Computed values

1. NaLiMgSn2Se4 (R3m), (10-17) surface: r2SCAN+rVV10 surface energy 0.39 J/m²
2. Tl3VO4 (Imm2): HSEsol net moment 0.00 μB per atom
3. Cd2Zn2PS2Br (P222_1), neutral Cd monovacancy, under cadmium-rich conditions: r2SCANh defect formation energy 2.25 eV
4. CsSeS (P2_1/c): r2SCAN+rVV10 volume 34.3 Å³ per atom
5. HfMnP (P-62m): r2SCAN (remark: the magnetic order is undecided) net moment 0.00 μB per atom [experiment: HfMnP (orthorhombic TiNiSi-type, Pnma): saturation moment per atom = 0.6667 μB (2 K, magnetometry)]
6. CaIr2Si2 (P4/nmm): r2SCAN shear modulus 56 GPa, Young's modulus 150 GPa
7. SrNd2Ga2O7 (P1): r2SCAN energy of formation -2.93 eV per atom
8. GeSiB5 (P2_1/c): r2SCAN volume 10.8 Å³ per atom
9. Ti2NbAu2B4 (P-3m1): PBEsol density 9.98 g/cm³, energy above competing phases 84 meV/atom, states at Fermi level 0.47 per eV per atom
10. TaGa (Cmcm), (150) surface plane: r2SCAN surface energy 2.14 J/m²
11. ScTa12As8S8 (R3m): r2SCAN bulk modulus 111 GPa
12. Mn6Ni5CuAl4 (R3m): r2SCAN net moment 0.70 μB per atom
13. PbZn4SnO4 (P1): r2SCAN+rVV10 energy of formation -1.22 eV per atom
14. Ba4As3 (I-43d): PBEsol density 5.44 g/cm³, energy above competing phases 41 meV/atom, states at Fermi level 1.22 per eV per atom
15. Ir2Pt2Cu (P-3m1): r2SCAN energy of formation 0.01 eV per atom
16. BaPt4CdB2 (I-42m): r2SCAN net moment 0.00 μB per atom